Formula & Space group & experimental value & Theory & Remark & Result \\
\hline
Sr2Nb2O5 & I4/mmm & - & r2SCAN meta-GGA & - & E_form -2.85 eV/atom \\
Ni2CoMoO6 & Pna21 & - & r2SCAN+U & - & largest site-resolved magnetic moment 2.45 μ_B; magnetic polarization J 0.00 T; magnetic energy difference ΔE = E_other − EFM (lowest-energy other order) -25 meV per magnetic atom \\
tetragonal Ta2B & I4/mcm & - & r2SCAN meta-GGA & - & net magnetic moment μ 0.00 Bohr magnetons per atom \\
orthorhombic AlBO3 & Pbcn & AlBO3 (R-3c): volume = 7.91 Å³/atom (diffraction) & r2SCAN meta-GGA & - & average volume per atom 8.1 A^3/atom \\
Y2TiO7 & C2/m & - & r2SCAN+rVV10 & - & net magnetic moment μ 0.00 Bohr magnetons per atom \\
La2Pd2S5 & Amm2 & - & r2SCAN+rVV10 & - & density ρ 5.41 g/cc; decomposition energy (negative if stable) 50 meV per atom; atomisation energy per atom 5.21 eV/atom \\
tetragonal LaAl3Te6 & P4/ncc & - & r2SCAN+rVV10 & - & E_form -0.85 eV/atom \\
tetragonal CoO & P4_2/mnm & - & a test of r2SCAN+U's magnetic order (no splitting calculated) & not an altermagnet & mean altermagnetic spin-splitting energy calculated with the HSE06 hybrid functional 0.000 eV \\
orthorhombic Ba6Ni3O10 & Imm2 & - & r2SCAN meta-GGA & - & density ρ 6.32 g/cc; atomisation energy per atom 5.11 eV/atom; density of states at the Fermi level 0.243 per eV per atom \\
AgAsO3 & R-3 & - & r2SCAN meta-GGA & - & density ρ 6.43 g/cc; decomposition energy (negative if stable) -19 meV per atom; atomisation energy per atom 3.84 eV/atom \\
MgCd2FeSn2O8 & P2221 & - & HSE06 hybrid DFT & - & net magnetic moment μ 0.00 Bohr magnetons per atom \\
cubic Ti3Fe4Ge & Im-3m & - & r2SCAN meta-GGA & - & E_form -0.22 eV/atom \\